{"compound": "cubic Ru7Hf4As6", "space_group": "Im-3m", "method": "r²SCAN", "mean atomic volume [Å³/atom]": 15.7}
{"compound": "orthorhombic Sn3Hf2O10", "space_group": "Pmn2_1", "method": "HSE", "mean atomic volume [Å³/atom]": 12.2}
{"compound": "tetragonal Ru8Y3CsGe4Si2As2", "space_group": "P4/mmm", "method": "r²SCAN", "mean atomic volume [Å³/atom]": 19.2}
{"compound": "trigonal Ag2CuPt3", "space_group": "P-31m", "method": "r²SCAN", "mean atomic volume [Å³/atom]": 15.3}
{"compound": "Zn5Sb2Te4", "space_group": "P42/mnm", "method": "r2SCAN+rVV10", "mean atomic volume [Å³/atom]": 29.8}
{"compound": "rhombohedral Ti14C13Bi", "space_group": "R3m", "method": "GGA-PBEsol", "mean atomic volume [Å³/atom]": 10.6}
{"compound": "tetragonal PtBi2O4", "space_group": "P4/ncc", "method": "r2SCAN+rVV10", "mean atomic volume [Å³/atom]": 15.7}
{"compound": "TlIn7P8", "space_group": "Fmm2", "method": "r2SCAN+rVV10", "mean atomic volume [Å³/atom]": 25.7}
{"compound": "orthorhombic GaMgCsTe3", "space_group": "Cmcm", "method": "HSE06+D3", "mean atomic volume [Å³/atom]": 32.5}
{"compound": "triclinic IrSn14Ti4SbO40", "space_group": "P-1", "method": "r2SCANh", "mean atomic volume [Å³/atom]": 11.6}
{"compound": "trigonal InNb6O11B2", "space_group": "P-3m1", "method": "r²SCAN", "mean atomic volume [Å³/atom]": 13.5}
{"compound": "trigonal InZn2Ni3Mg6Sb3Te6", "space_group": "P3m1", "method": "r²SCAN", "mean atomic volume [Å³/atom]": 22.9}
{"compound": "ZnInAsTe", "space_group": "R3m", "method": "r2SCANh", "mean atomic volume [Å³/atom]": 28.4}
{"compound": "Zr2Si2AsTe", "space_group": "P4/nmm", "method": "r²SCAN", "mean atomic volume [Å³/atom]": 19.6}
{"compound": "hexagonal GaZn4Pt5Ba6K2CsC12", "space_group": "P-6m2", "method": "r2SCAN+rVV10", "mean atomic volume [Å³/atom]": 22.4}
{"compound": "K3TaNb2O9", "space_group": "P3m1", "method": "HSE", "mean atomic volume [Å³/atom]": 12.8}
{"compound": "hexagonal Ti5BSb3", "space_group": "P6_3/mcm", "method": "GGA-PBEsol", "mean atomic volume [Å³/atom]": 16.3}
{"compound": "tetragonal cesium orthotitanate", "space_group": "I-4", "method": "r²SCAN", "mean atomic volume [Å³/atom]": 26.0}
{"compound": "monoclinic Al3TeS2", "space_group": "Cm", "method": "HSEsol", "mean atomic volume [Å³/atom]": 25.5}
{"compound": "monoclinic Tm2V61C60H3", "space_group": "C2/m", "method": "r²SCAN", "mean atomic volume [Å³/atom]": 9.1}
{"compound": "rhombohedral Ni9Sr2B6", "space_group": "R-3c", "method": "r²SCAN", "mean atomic volume [Å³/atom]": 11.7}
{"compound": "orthorhombic CrLaSi2", "space_group": "Cmcm", "method": "r²SCAN", "mean atomic volume [Å³/atom]": 19.8}
{"compound": "rock-salt BaTe", "space_group": "Fm-3m", "method": "r2SCAN+rVV10", "mean atomic volume [Å³/atom]": 43.2, "expt.": "volume 42.62 Å³/atom (diffraction)"}
{"compound": "rhombohedral ordered Sc0.2Al0.8N", "space_group": "R3m", "method": "HSEsol", "mean atomic volume [Å³/atom]": 10.6}